Simulation summary

When CoHf3RuSi4 in Cm, #8 is calculated with HSE06, the formation enthalpy is -0.76 eV per atom. When Hg2Pb2SeTe3 in Pmm2, #25 is calculated with PET-MAD-S 1.6 (machine-learned potential), the formation enthalpy is -0.29 eV per atom. When Ag2CdSnS2Se2 in P1 is calculated with PET-MAD-S 1.6 (machine-learned potential), the atomic volume is 26.5 Å³/atom. We ran r2SCAN on Ge2U in Cmmm, #65 (+3% biaxial strain parallel to (100)) and found that its density of states within about 0.2 eV of the Fermi energy is 0.953 states/eV per atom, its spin polarization ratio near the Fermi energy is 47.68 % and its highest spin magnetic moment among all atomic sites is 2.106 Bohr magnetons. When unstrained Ge2U (orthorhombic, Cmmm) is measured, the ordered moment is 1.4 μB (for U, quoted from earlier experiment). When CoIrNbRu in F-43m, #216 is calculated with MS-PBEl, the formation enthalpy is 0.03 eV per atom. When Al3MnNi2Y3 in P-62m, #189 (-0.75% biaxial strain parallel to (0001)) is calculated with MS-B86bl, the calculated bandgap is 0.00 eV. When Co2Ti in Cmmm, #65 is calculated with r2SCAN (remark: doubtful), the net magnetic moment μ is 0.36 μB/atom. We ran PBEsol on CdCs4Ge2Zn in C2/m, #12 (-3% biaxial strain parallel to (001)) and found that its calculated lowest direct band-gap energy E_dir is 0.364 eV. We ran LDA on LaAg2Pb2 in I4/mmm (remark: doubtful: it includes the strain energy of another functional's geometry) and found that its formation enthalpy is -0.23 eV per atom. When Ba2IrO6 in Fm-3m (+3% biaxial strain in the (110) plane) is calculated with HISS (remark: doubtful: the cell isn't fully relaxed), the atomic volume is 15.5 Å³/atom. When AlLaLiY in P4mm, #99 is calculated with PBEsol, the density of states within about 0.2 eV of the Fermi energy is 0.678 states/eV per atom and the mean carrier speed at the Fermi energy is 2.756 10⁵ m/s. We ran HSE06 on LaTiP2 in R-3m and found that its density of states within about 0.2 eV of the Fermi energy is 0.417 states/eV per atom and its mean carrier speed at the Fermi energy is 5.834 10⁵ m/s. When Nb4S5Se3 in Cm, #8 (ordered Cm structure with 50% unlike-atom pairs) is calculated with r2SCAN (remark: doubtful: it includes the strain energy of another functional's geometry), the energy relative to the Cm ordering with 58% unlike pairs is 1.077 meV/atom. We ran HSE06 on Al6LuY2Zn6 in Fmmm, #69 (remark: without LO-TO splitting) and found that its highest optical phonon frequency at Γ is 315 cm^-1. When Sr2WTiO6 in C2/m (-2.4% uniaxial strain along [100], other dimensions held) is calculated with optB88-vdW, the density of states within about 0.2 eV of the Fermi energy is 0.278 states/eV per atom. When AgPtSr6 in P3, #143 is calculated with r2SCAN, the density of states within about 0.4 eV of the Fermi energy is 0.750 states/eV per atom and the configurational energy (R-3 ordering taken as zero) is 4.538 meV/atom. We ran WC on BaMg2O7Si2 in C2/c, #15 and found that its calculated bandgap is 4.63 eV. When SbAuF6 in R-3 (on the lattice of RuAuF6) is calculated with TM, the calculated bandgap is 0.29 eV. When Sc2AlCo3 in R-3m is calculated with PBEsol, the calculated bandgap is 0.00 eV. We ran MACE-MPA-0 (machine-learned potential) on CaH4Ti in R-3m, #166 and found that its shear modulus (VRH average) is 44.93 GPa, its Young's modulus (Voigt–Reuss–Hill average) is 110.3 GPa, its stiffness matrix element C11 is 124.3 GPa, its stiffness matrix element C12 is 36.78 GPa, its stiffness matrix element C13 is 35.80 GPa and its stiffness matrix element C33 is 144.3 GPa. When Ni2Pt7 in Fmmm is calculated with PBEsol, the calculated bandgap is 0.00 eV. We ran HSE06 on Sc4Ga2O in I4/mmm and found that its calculated bandgap is 0.00 eV. When S in P21/c, #14 (-1% biaxial strain parallel to (010)) is calculated with GW (G₀W₀@PBEsol), the calculated bandgap is 3.45 eV. Measurements on unstrained S (orthorhombic, Fddd) find a band gap of 2.6 eV. We ran LDA on Pd2Si in P-62m (+2% biaxial strain in the (10-10) plane) and found that its calculated bandgap is 0.00 eV. Experiment gives unstrained Pd2Si (P-62m) a band gap of 0 eV (a metal, no gap). We ran SevenNet-l3i5+D3(BJ) (machine-learned potential) on AgSe2O5 in C2/c (-4.5% biaxial strain in the (001) plane) and found that its strain energy is 9.505 meV/atom and its mean in-plane stress σ∥ (positive = tensile) is -2.281 GPa. We ran r2SCAN on CoPbRhTi in F-43m, #216 (remark: not the ground state) and found that its net magnetic moment μ is 0.50 μB/atom. When Cu2HgPbS2Te2 in Fmm2, #42 is calculated with PET-OMAD-S (machine-learned potential), the wavenumber of the lowest-lying optical phonon at the Brillouin zone centre (negative if imaginary) is 36.02 cm^-1. When AlCr2Mn3 in P4/mmm, #123 is calculated with r2SCAN, the density of states within about 0.2 eV of the Fermi energy is 0.507 states/eV per atom. When CsH3Sr in Pm-3m, #221 is calculated with SevenNet-0 (machine-learned potential), the atomic volume is 23.7 Å³/atom. We ran GFN1-xTB (tight binding) on Al4As5Ga in I-4, #82 and found that its K0 is 65 GPa. We ran r2SCAN on IrCu2Al4 in Cmmm (at 4.5 GPa) and found that its density of states within about 0.2 eV of the Fermi energy is 0.222 states/eV per atom. When RbMnTe2 in I-4m2 is calculated with SCAN, the atomic volume is 34.6 Å³/atom.